First-principles data

Pd2PtZn2O8 (palladium platinum zinc oxide) [No. 12] / HSE12 / theoretical band gap: 2.95 eV
Hf3Ir2PdGaAl2 [No. 38] / LDA / density of states within about 0.2 eV of the Fermi level: 0.429 states/eV per atom
C6F8O4 [No. 2], +1.5% strain applied along the [100] axis / HSE06+D3 / volume: 12.5 Å³/atom
HfSnO4 (hafnium tin oxide) [No. 115], external pressure of 12 GPa / MS2 / volume: 10.6 Å³/atom
UReB3 (uranium rhenium boride) [No. 194] / rMS-RPBEl / volume: 11.2 Å³/atom [experimental value: volume 11.40 Å³/atom (diffraction)]
WCo4Ir4 [Cm] / r2SCAN (remark: doubtful) / volume: 13.1 Å³/atom
Li4PbP2 (lithium lead phosphide) [No. 166] / MACE-MPA-0 (machine-learned potential) / volume: 20.4 Å³/atom
Ru4IrPdGe2 [P-4m2], on the lattice of Fe4IrPdGe2 / PBEsol / density of states within about 0.2 eV of the Fermi level: 0.665 states/eV per atom